Simulation summary

## Hg4S3Se3Zn2 (space group P3m1, trigonal), under biaxial strain of -2.25% in the (0001) plane, other dimensions fixed
r²SCAN results
remark: without LO-TO splitting
ω_max(Γ): 335 cm^-1

## FeCr2S4 (space group C2/m), -2.4% biaxial strain in the (001) plane, other dimensions held
r²SCAN results
remark: without LO-TO splitting
ω_max(Γ): 464 cm^-1
expt.: unstrained FeCr2S4 (cubic spinel, Fd-3m): highest zone-centre phonon 380 cm⁻¹ (single crystal, FIR reflectivity)

## AlTe3Y (space group P2_1/m, monoclinic)
PET-OMAD-S+D3(BJ) (machine-learned potential) results
remark: without LO-TO splitting
ω_max(Γ): 384 cm^-1

## Ba2F2OSe2V2 (space group I4/mmm, tetragonal), uniaxially strained by -0.75% along [100]
SevenNet-0 (machine-learned potential) results
remark: not the ground state; without LO-TO splitting
ω_max(Γ): 232 cm^-1